Computed values

1. NiNb2O6 (P-1), cell parameters taken from NiV2O6: DFT-PBEsol largest local spin magnetic moment μ_spin 1.404 Bohr magnetons
2. CoNbF7 (P2_1/m): PBE+U largest local spin magnetic moment μ_spin 2.790 Bohr magnetons
3. Cs2CrS2 (Ibam): DFT-HSE06 largest local spin magnetic moment μ_spin 3.623 Bohr magnetons
4. ScBi2FeO6 (R3), +2.4% uniaxial strain along [0001]: DFT-PBEsol largest local spin magnetic moment μ_spin 3.939 Bohr magnetons, strain energy Es 2.337 meV/atom, uniaxial stress σ (positive in tension) 2.699 GPa
5. La2ScTiO6 (P4/mmm): DFT-r2SCAN (remark: doubtful) largest local spin magnetic moment μ_spin 0.536 Bohr magnetons
6. MgCo3Sn4O12 (Im-3): DFT-r2SCAN largest local spin magnetic moment μ_spin 2.650 Bohr magnetons
7. CoGe (Pm-3m): HSE03 largest local spin magnetic moment μ_spin 1.088 Bohr magnetons
8. MnPS4 (C2/m): DFT-HSE06 largest local spin magnetic moment μ_spin 3.841 Bohr magnetons
9. BaEuHf2O6 (P4/mmm), cell parameters taken from BaEuTi2O6: DFT-PBEsol largest local spin magnetic moment μ_spin 6.631 Bohr magnetons
10. Li2NiMn3O8 (R-3m), (0001) biaxial strain, ε = -0.5%: DFT-PBE (remark: not the ground state) largest local spin magnetic moment μ_spin 2.443 Bohr magnetons, strain energy Es 0.443 meV/atom, mean in-plane stress σ∥ (positive = tensile) -1.456 GPa; vs experiment: LiNi0.5Mn1.5O4 (P4332): ordered moment = 2.8 μB (for Mn, at 5 K, by neutron diffraction, on a powder)
11. Li5NiF8 (C2/m): PBE+U largest local spin magnetic moment μ_spin 2.320 Bohr magnetons
12. MnSe (P63/mmc), +1.5% biaxial strain in the (10-10) plane: DFT-PBEsol largest local spin magnetic moment μ_spin 3.895 Bohr magnetons, strain energy Es 2.799 meV/atom, mean in-plane stress σ∥ (positive = tensile) 1.766 GPa
13. Lu2NiVO6 (P21/c): PBE+U largest local spin magnetic moment μ_spin 1.770 Bohr magnetons
14. spinel Co3O4: PBE+U (remark: not the ground state) largest local spin magnetic moment μ_spin 2.974 Bohr magnetons; vs experiment: ordered moment = 3.4 μB (spinel, for Co, neutron diffraction)
15. ScBiMn2O6 (R3): DFT-PBEsol largest local spin magnetic moment μ_spin 3.938 Bohr magnetons
16. NbMo2ReS8 (P-6m2), (0001) biaxial strain, ε = +0.8%: PBE+D3(BJ) (remark: doubtful) largest local spin magnetic moment μ_spin 0.396 Bohr magnetons
17. CdMn2ZnSe4 (Pm), -1.5% biaxial strain in the (100) plane: DFT-PBE largest local spin magnetic moment μ_spin 4.080 Bohr magnetons, strain energy Es 3.307 meV/atom, mean in-plane stress σ∥ (positive = tensile) -1.338 GPa
18. Bi4FeAl7O18 (P2): DFT-r2SCAN largest local spin magnetic moment μ_spin 4.140 Bohr magnetons
19. Mn2STe (P-6m2): r2SCAN+rVV10 largest local spin magnetic moment μ_spin 4.205 Bohr magnetons
20. barium monoferrite (BaFe2S4), +2% uniaxial deformation along [100], cell otherwise fixed: DFT (LDA) largest local spin magnetic moment μ_spin 2.569 Bohr magnetons
21. Y2Co12Ge7 (P-6): DFT-PBE largest local spin magnetic moment μ_spin 0.700 Bohr magnetons
22. Co2OF2 (C2/m): DFT-r2SCAN largest local spin magnetic moment μ_spin 2.610 Bohr magnetons
23. Mg2V2CrO8 (Cmce): PBE+U largest local spin magnetic moment μ_spin 3.570 Bohr magnetons
24. KEuHfWO6 (F-43m): PBE+U largest local spin magnetic moment μ_spin 6.728 Bohr magnetons